{"formula": "copper aluminum dioxide (CuAlO2)", "sg": "#33", "xc": "MACE-MPA-0 (machine-learned potential)", "volume [Å³ per atom]": 11.4, "experiment": "CuAlO2 (R-3m): volume 10.04 Å³/atom (diffraction)"}
{"formula": "AgScCaTe3", "sg": "#63", "case": "with the lattice vectors of SrScAgTe3", "xc": "hybrid DFT (HSE06)", "theoretical band gap [eV]": 1.08}
{"formula": "Pt3TaSe8", "sg": "#12", "case": "-1.6% strain applied along the [001] axis", "xc": "HSE06+D3(BJ)", "volume [Å³ per atom]": 20.3}
{"formula": "AlNi2", "sg": "#140", "xc": "PBEsol+DMFT", "largest lasting moment of a d shell in the paramagnet [μB]": 0.098, "largest instantaneous moment of a d shell [μB]": 0.970, "mass enhancement of the quasiparticles": 1.440}
{"formula": "In5N3As2", "sg": "#139", "case": "at 6 GPa", "xc": "OFR2", "density of states within about 0.2 eV of the Fermi level [states/eV per atom]": 0.368}
{"formula": "CdPb3Se4", "sg": "#38", "case": "at 2 GPa", "xc": "hybrid DFT (HSE06)", "theoretical band gap [eV]": 0.77}
{"formula": "In2Au2Sb", "sg": "#164", "xc": "DFT (PBEsol)", "theoretical band gap [eV]": 0.00}
{"formula": "Zr2HgAl", "sg": "Cmmm", "xc": "DFT (PBEsol)", "formation energy [eV per atom]": -0.39}
{"formula": "TlCuF3", "sg": "Pm-3m", "xc": "DFT (PBEsol)", "density of states within about 0.2 eV of the Fermi level [states/eV per atom]": 0.354, "spin polarisation near the Fermi level [%]": -3.57, "largest spin moment on one atom [μB]": 0.159}
{"formula": "CrTa11", "sg": "#65", "xc": "AM05", "density of states within about 0.4 eV of the Fermi level [states/eV per atom]": 1.252}
{"formula": "AlGa4As3Sb2", "sg": "#44", "xc": "MACE-MPA-0 (machine-learned potential)", "volume [Å³ per atom]": 25.9}
{"formula": "C6H4ClNO", "sg": "P21", "case": "+2% biaxial strain in the (100) plane", "xc": "DD-r2SCANH", "theoretical band gap [eV]": 3.56}
{"formula": "NiZrSi3", "sg": "#65", "xc": "hybrid DFT (HSE06)", "volume [Å³ per atom]": 14.8}
{"formula": "Mo2WSe6", "sg": "#187", "case": "+3% equibiaxial strain in (0001)", "xc": "HSE06+D3", "volume [Å³ per atom]": 21.8}
{"formula": "Zn2CdSe3", "sg": "#156", "xc": "DFT (PBEsol)", "shear modulus (Hill average) [GPa]": 22.43, "Young's modulus (Hill average) [GPa]": 59.74, "elastic constant C11 [GPa]": 92.32, "elastic constant C12 [GPa]": 41.96, "elastic constant C13 [GPa]": 39.04}
{"formula": "AlInIr2Ti2Mg2", "sg": "#115", "case": "(001) in-plane biaxial strain of +1%, no out-of-plane cell relaxation", "xc": "evGW0@r2SCAN", "theoretical band gap [eV]": 1.23}
{"formula": "Al3P2As", "sg": "#12", "case": "Immm atomic arrangement", "xc": "DFT (PBEsol)", "density of states within about 0.4 eV of the Fermi level [states/eV per atom]": 0.323}
{"formula": "NaP3O8", "sg": "C2/m", "xc": "hybrid DFT (HSE06)", "theoretical band gap [eV]": 6.80}
{"formula": "TiCoPtAl", "sg": "I-4m2", "xc": "PBEsol+DMFT", "largest lasting moment of a d shell in the paramagnet [μB]": 0.279, "largest instantaneous moment of a d shell [μB]": 1.579, "mass enhancement of the quasiparticles": 1.353}
{"formula": "In6AsP5", "sg": "#157", "case": "strained +3% in shear between [11-20] and [1-100]", "xc": "hybrid DFT (HSE06)", "mean distance to the nearest neighbour [Å]": 2.554, "shortest distance from P to its first shell of neighbours [Å]": 2.540, "longest distance from P to its first shell of neighbours [Å]": 2.570}
{"formula": "Sn2MoS2Se4", "sg": "#156", "case": "at 4.5 GPa", "xc": "rev-vdW-DF2", "volume [Å³ per atom]": 21.0}
{"formula": "Sn4Se3Te", "case": "sheet, with the lattice vectors of Ge4Se3Te", "xc": "hybrid DFT (HSE06)", "remark": "doubtful: the cells may differ in a second way, such as a distortion that only some of them made, so their differences needn't come from the stated change", "theoretical smallest direct gap [eV]": 0.670, "hole mass (harmonic mean over directions) [m_e]": 0.097}
{"formula": "Hg3ZnSTe3", "sg": "R3m", "xc": "Stillinger-Weber (force field)", "volume [Å³ per atom]": 29.9}
{"formula": "PtSnO4", "sg": "#65", "xc": "DFT (PBEsol)", "volume [Å³ per atom]": 11.5}